[hybrid DFT (HSE06)] BN2Sc in R3m: calculated band gap = 3.62 eV
[rev-vdW-DF2] Te3Tl5 in I4/mcm, (100) biaxial strain, ε = +1%: density of states within about 0.4 eV of the Fermi level = 0.332 states/eV per atom
[DFT-PBE] ordered Sn0.5Si0.5 in I212121: volume = 27.6 Å³ per atom
[DFT (r2SCAN)] KF in Fm-3m, at 10 GPa: volume = 15.7 Å³ per atom; vs observed: KF (Fm-3m) at ambient pressure: volume = 19.11 Å³/atom (diffraction)
[DFT-PBE] TiOS in Cmmm: volume = 14.5 Å³ per atom
[DFT-PBE] Cd2MgMn3Te6 in P4/mmm, pressure: 2 GPa: density of states within about 0.4 eV of the Fermi level = 0.383 states/eV per atom, spin polarisation near the Fermi level = -7.84 %, largest spin moment on one atom = 4.280 μB
[WC] zinc-blende ZnS in F-43m: calculated band gap = 1.85 eV; vs observed: band gap = 3.66 eV (β)
[LAK] ordered Sn0.5Si0.5O2 in P-421m: electron effective mass = 0.31 electron masses
[DFT-PBE] CaRhV9 in P63/mmc: volume = 16.3 Å³ per atom
[PBE+D3] 4H-tin(IV) sulfide, (0001) biaxial strain, ε = -0.8%: calculated smallest direct gap = 1.390 eV; vs observed: unstrained SnS2 (P-3m1): smallest direct gap = 2.88 eV (optical measurement)
[WC] Ge2NiPt5Si2 in Cm, (001) biaxial strain, ε = -3%: density of states at the Fermi level = 0.314 states/eV per atom
[PET-OMat-S (machine-learned potential)] GaN6Sc5 in P-6m2: volume = 13.3 Å³ per atom
[MACE-MPA-0 (machine-learned potential)] PtAg in P63/mmc: volume = 16.4 Å³ per atom
[DFT-PBEsol] InN6Sc3Y2 in P3m1: formation energy = -1.61 eV per atom
[DFT-PBEsol] klockmannite copper monoselenide in P63/mmc, pressure: 10 GPa: volume = 17.6 Å³ per atom; vs observed: CuSe (P63/mmc) at ambient pressure: volume = 19.31 Å³/atom (diffraction)
[DFT-PBEsol] Co2IrNi in P4/mmm (remark: not the ground state): lattice constant a = 2.567 Å, lattice constant c = 6.936 Å, density = 13.40 g/cm³, mean distance to the nearest neighbour = 2.483 Å
[DFT-PBE] rhenium(VI) oxide in P6322, (0001) biaxial strain, ε = -1.5%: density of states within about 0.2 eV of the Fermi level = 0.225 states/eV per atom, energy relative to the unstrained cell = 5.016 meV/atom, mean in-plane stress, positive in tension = -4.659 GPa
[PET-OMat-S+D3(BJ) (machine-learned potential)] ordered MgSe0.75S0.25 in P-43m: volume = 24.9 Å³ per atom
[PW91] HfMoN2 in C2/m (remark: doubtful: it includes the strain energy of another functional's geometry): formation energy = -0.94 eV per atom
[DFT-PBEsol] AlC2V in P3m1, ε_[0001] = +2%, uniaxial: volume = 10.6 Å³ per atom
[DFT-PBEsol] Ti2CN in Pmmn, -0.8% uniaxial strain along [010]: volume = 9.5 Å³ per atom
[DFT (r2SCAN)] Gd2O2Te in I4/mmm: largest spin moment on one atom = 6.753 μB
[DFT-PBEsol] CPb2Si in Cm: volume = 21.2 Å³ per atom
[SevenNet-l3i5 (machine-learned potential)] AgAlO12Sb4 in P2/m (remark: without LO-TO splitting): highest zone-center phonon = 667 cm⁻¹
[PW91] bismuth iodide, freestanding sheet: electron affinity = 3.86 eV
[DFT (LDA)] C2HfTa in P4/mmm: density of states within about 0.2 eV of the Fermi level = 0.264 states/eV per atom, mean Fermi velocity = 8.042 10⁵ m/s
[DFT (LDA)] HfSn2S2Se4 in P3m1: calculated smallest direct gap = 0.775 eV
[PET-OMat-S (machine-learned potential)] Co2Pt2SnSb in R3m: shear modulus (Hill average) = 9.99 GPa, Young's modulus (Hill average) = 29.16 GPa, elastic constant C11 = 136.8 GPa, elastic constant C12 = 112.5 GPa, elastic constant C13 = 107.0 GPa, elastic constant C33 = 139.3 GPa
[PBEsol+U] manganese dibromide, freestanding sheet: magnetic moment = 1.67 μB per atom
[DFT (r2SCAN)] Bi2TiAlO6 in Fm-3m, at 6 GPa (remark: doubtful): density of states within about 0.2 eV of the Fermi level = 0.337 states/eV per atom
[DFT-PBE] Zr5SiN8 in I-4: hole mass (harmonic mean over directions) = 1.130 m_e
[DFT-PBEsol] GaNbO6Sr2 in P4/mmm, under +2.4% shear between [100] and [001]: calculated band gap = 0.81 eV; vs observed: unstrained GaNbO6Sr2 (I4/m): band gap = 3.8 eV (powder, diffuse reflectance)